Computed values

1. PtNiGeSi (No. 11), [010] axis strained uniaxially by -1.5%: DFT-PBEsol density of states within about 0.2 eV of the Fermi level 0.358 states/eV per atom, energy relative to the unstrained cell 1.119 meV/atom, uniaxial stress, positive in tension -1.840 GPa
2. SiC (No. 12): PET-OMat-S (machine-learned potential) bulk modulus 185 GPa; vs observed: SiC (phase not stated): bulk modulus 213.1 GPa (ceramic, hot-pressed, sample density 3.177 g/cm3, ultrasonic)
3. chalcopyrite CuAlS2 (I-42d): DFT-PBEsol density 3.557 g/cm³, mean distance to the nearest neighbour 2.269 Å, lattice constant a 5.254 Å, lattice constant c 10.46 Å, mean distance from the Al site to its 4 nearest neighbours 2.267 Å; vs observed: density 3.47 g/cm³ (chalcopyrite), a = 5.31, c = 10.42 Å (experimental value quoted from Hahn et al.)
4. CoZnTe$_2$ (No. 164), [11-20] axis strained uniaxially by +0.75%: DFT-PBEsol volume 19.7 Å³ per atom
5. Bi3SbPO4Cl (Cm), +2.4% biaxial strain in the (001) plane, other dimensions held: DFT-PBE mean distance to the nearest neighbour 2.346 Å, shortest distance from Bi to its first shell of neighbours 2.149 Å, longest distance from Bi to its first shell of neighbours 2.377 Å
6. TiSiC$_2$ (No. 156), at the lattice parameters of HfSiC$_2$: DFT (LDA) theoretical smallest direct gap 1.015 eV
7. GaSbCl3I3 (P3): RPBE+D3 hole mass (harmonic mean over directions) 1.117 m_e
8. Li$_2$PdO$_2$ (No. 71), (100) in-plane biaxial strain of +1%: RPBE energy relative to the unstrained cell 0.968 meV/atom, mean in-plane stress, positive in tension 1.388 GPa
9. V$_2$GaN (No. 194), [0001] axis strained uniaxially by -1%: DFT-PBE mean transverse strain 0.380 %
10. ZrNb$_3$O$_8$ (No. 65): DFT-PBE lowest optical phonon at the zone centre (negative if imaginary) -66.81 cm⁻¹
11. TaNb$_2$N$_3$ (No. 12): DFT-PBEsol volume 10.5 Å³ per atom
12. CaSrSn$_2$O$_6$ (No. 123): PW91 (remark: doubtful) hole mass (harmonic mean over directions) 1.057 m_e
13. Cs$_2$VPbCl$_6$ (No. 225): PET-OMat-S (machine-learned potential) shear modulus (Hill average) 12.26 GPa, Young's modulus (Hill average) 31.83 GPa, elastic constant C11 56.61 GPa, elastic constant C12 11.07 GPa, elastic constant C44 7.89 GPa
14. Sn$_3$ZnO$_4$, two-dimensional crystal, under an in-plane biaxial strain of +1.5%: PET-MAD-S 1.6 (machine-learned potential) energy relative to the unstrained cell 4.769 meV/atom, mean in-plane stress, positive in tension 1.353 N/m
15. PdNiSi$_2$ (No. 99), at 4.5 GPa: DFT-PBEsol change in volume -2.365 %
16. pyrochlore Y$_2$Ge$_2$O$_7$, [111] axis strained uniaxially by +1.2%: PW91 theoretical band gap 3.13 eV